Calculated properties

HSE06@PBE run on Ge3Si3N8 in Pm, -1.6% biaxial strain in the (001) plane finished: theoretical minimum direct energy gap = 5.069 eV
DFT-PBE run on TaTiSiGe in Pm finished: D(E) averaged from about 0.2 eV below to about 0.2 eV above EF = 0.524 states/eV per atom
DFT-PBEsol run on GaAl5P6 in P3m1, No. 156 finished: formation enthalpy = -0.54 eV/atom
PET-OMat-S (machine-learned potential) run on GeSi4C5 in R3m finished: Voigt–Reuss–Hill shear modulus = 173.5 GPa, aggregate Young's modulus Y (VRH) = 403.7 GPa, Voigt-Reuss-Hill Poisson ratio ν_VRH = 0.164, HV (empirical estimate) = 26.19 GPa, speed of sound (longitudinal, polycrystalline) = 10.71 km/s, vt (polycrystal) = 6.790 km/s
DFT-r2SCAN run on Li4VReO6 in C2/c finished: magnetic moment per atom = 0.33 Bohr magnetons per atom
MACE-MPA-0 (machine-learned potential) run on VHI in P63/mmc, No. 194 finished: incompressibility = 30 GPa
rev-vdW-DF2 run on TiSnTe4 in P2/m, No. 10, on the lattice of ZrSnTe4 finished: mean nearest-neighbour distance = 2.827 Å, average nearest-neighbor distance at the 6-coordinate Ti site = 2.796 Å
DFT-PBE run on Fe3Co2Ni in Cmmm finished: formation enthalpy = -0.02 eV/atom
DFT-PBEsol run on PtSSe, 2D sheet, +1.2% biaxial strain in its plane finished: E_strain = 3.336 meV per atom, average in-plane stress (tensile positive) = 1.206 N/m
DFT (LDA) run on MgZnSi2O6 in Pmc21, on the lattice of MgZnGe2O6 finished: direction-averaged hole mass mh (harmonic mean) = 5.001 m0
DFT-PBEsol run on Ca3AsSb in Pm-3m, No. 221, +1.2% uniaxial strain along [110] finished: theoretical minimum direct energy gap = 0.366 eV
DFT-PBE run on Al2AsP in P-4m2, No. 115 finished: elastic tensor component C33 = 113.9 GPa, elastic tensor component C44 = 56.10 GPa, Voigt-Reuss-Hill Poisson ratio ν_VRH = 0.255, HV (empirical estimate) = 6.596 GPa, speed of sound (longitudinal, polycrystalline) = 6.656 km/s, vt (polycrystal) = 3.816 km/s
PET-OMat-S (machine-learned potential) run on CsTiSSe in Pmm2 (remark: without LO-TO splitting) finished: highest optical phonon frequency at Γ = 309 cm^-1
GLLB-SC run on LiCaAlF6 (LiCAF) finished: theoretical electronic band gap = 13.51 eV; vs lab value: optical gap 11.07 eV (VUV absorption edge at 112 nm)
DFT (LDA) run on BiSbI6, 2D sheet finished: theoretical electronic band gap = 2.24 eV
DFT-PBE run on MgZnTe2 in P-4m2, No. 115, +2% biaxial strain in the (001) plane finished: V/N = 32.3 A^3/atom